First-principles data

WThBaN₄ (P2₁/m) by hybrid DFT (HSE06) → calculated E_gap 3.37 eV
CoY₂BaO₅ (Pnma) by r²SCAN+U → mean Co spin magnetic moment including the spin polarization it induces 3 Bohr magnetons
C14H20Cl2N2Na2O7S2 (C2) by r²SCAN+rVV10 → electric field gradient Vzz at Na 0.79 ×10²¹ V/m², EFG asymmetry parameter η at the Na site 0.33, magnitude of e²qQ/h at the Na site 1.98 MHz, highest-frequency Na NQR line 1.01 MHz, electric field gradient Vzz at N 13.1 ×10²¹ V/m², EFG asymmetry parameter η at the N site 0.91
Y₅P₄Se (Immm) by DFT (r2SCAN) → Fermi-level DOS projected onto Y 4d orbitals (per eV per Y atom) 0.28, Fermi-level DOS projected onto P 3p orbitals (per eV per P atom) 0.055, Fermi-level DOS projected onto Se 4p orbitals (per eV per Se atom) 0.037
Rb2K2PuO6 (C2/m) by DFT (r2SCAN) → average volume per atom 20.2 Å3/atom
NbTi₅O₁₂ (C2/m) by r²SCAN+U → Fermi-level DOS projected onto Ti 3d orbitals (per eV per Ti atom) 0.83, Fermi-level DOS projected onto Nb 4d orbitals (per eV per Nb atom) 0.76, Fermi-level DOS projected onto O 2p orbitals (per eV per O atom) 0.024
Ga₅PtNp (P4/mmm) by DFT (r2SCAN) → Fermi-level DOS projected onto Np 6d orbitals (per eV per Np atom) 0.28, Fermi-level DOS projected onto Np 5f orbitals (per eV per Np atom) 1.08, Fermi-level DOS projected onto Pt 5d orbitals (per eV per Pt atom) 0.12, Fermi-level DOS projected onto Ga 4s orbitals (per eV per Ga atom) 0.043, Fermi-level DOS projected onto Ga 4p orbitals (per eV per Ga atom) 0.17
BiGa₂Sr₅ (I4/mcm) by DFT (r2SCAN) → saturation magnetization 0.093 T, spin polarization at the Fermi level 40 %
Pt₃RhTa (C2/c) by DFT (r2SCAN) → imaginary dielectric function ε2 (interband only) at 3 eV 27, imaginary dielectric function ε2 (interband only) at 5 eV 9.5
PuNpK₂Se₄ (P2/m) by r²SCAN+rVV10 → formation energy per atom -1.83 eV atom⁻¹
KInGe (P4/nmm) by DFT (r2SCAN) → ħω_p (intraband, unscreened) 3.05 eV, minimum unscreened ħω_p over polarizations 0.34 eV, lowest bulk plasmon energy 10.86 eV, solar absorptance of an opaque sample 55 %, light transmittance τv of a 10 nm layer 27 %, hyperbolic bandwidth 0.48 eV
AlCu₆Si (Pmm2) by DFT (r2SCAN) → number of 3d electrons per copper atom in filled states 9.7, centre of gravity of the occupied Cu 3d states with respect to the Fermi energy -3.60 eV, number of 3p electrons per aluminum atom in filled states 2.9, centre of gravity of the occupied Al 3p states with respect to the Fermi energy -4.03 eV, number of 3p electrons per silicon atom in filled states 3.4, centre of gravity of the occupied Si 3p states with respect to the Fermi energy -4.52 eV
VInCl₂F (P4/mmm) by r²SCAN+U → formation energy per atom -1.71 eV atom⁻¹
IrMgBaSi (P4/nmm) by DFT (r2SCAN) → number of 5p electrons per barium atom in filled states 6.0, centre of gravity of the occupied Ba 5p states with respect to the Fermi energy -14.01 eV, number of 5d electrons per iridium atom in filled states 8.2, centre of gravity of the occupied Ir 5d states with respect to the Fermi energy -3.35 eV, number of 3p electrons per silicon atom in filled states 3.2, centre of gravity of the occupied Si 3p states with respect to the Fermi energy -3.40 eV
Ir₅Co₃ (C2/c) by DFT (r2SCAN) → shear modulus G 137 GPa, modulus of elasticity 356 GPa, Poisson's ratio (μ) 0.30, density 18 g/cm³, bulk modulus (K) 295 GPa, AU 0.09
NiMg₂Ca (Cmcm) by DFT (r2SCAN) → electronic DOS at the Fermi energy 0.64 per eV per atom
LaCu2Ga3 (P6/mmm) by DFT (r2SCAN) → bulk modulus 97 GPa
LaCeAg2O2Se2 (P4mm) by DFT (r2SCAN) → electric field gradient Vzz at O -0.48 ×10²¹ V/m², EFG asymmetry parameter η at the O site 0.00, magnitude of e²qQ/h at the O site 0.295 MHz, highest-frequency O NQR line 0.089 MHz
Al₄Sr₉Ba₃O₁₆F₄ (P422) by DFT (r2SCAN) → Pugh's ductility index (B/G) 1.62, vl 5.93 km/s, shear wave velocity 3.45 km/s, average elastic wave velocity vm 3.83 km/s, Debye temperature TD 465 K, minimum phonon thermal conductivity 1.2 W m⁻¹ K⁻¹
SrYAg2 (Amm2) by DFT (r2SCAN) → Re εr at 633 nm wavelength -7.8, optical dielectric constant (imaginary part, 633 nm) 9.1
HgCaLi₂Cl₆ (R3) by DFT (r2SCAN) → in-plane (ab) electron effective mass 1.1 m₀, electron effective mass me* along the c direction 1.0 m₀
AgEuP₄O₁₂ (P2₁/c) by DFT (r2SCAN) → site-projected magnetic moment of Ag -0.06 Bohr magnetons, site-projected magnetic moment of Eu 6.02 Bohr magnetons
CaPd3In2 (P63/mmc) by DFT (r2SCAN) → hyperbolic bandwidth 0.00 eV, average interband contribution to Im(ε) in the 800–2500 nm range 30
Cu₃As (Pmmn) by DFT (r2SCAN) → average volume per atom 12.8 Å3/atom; vs lab value: Cu3As (P-3c1): volume = 13.48 Å³/atom (diffraction)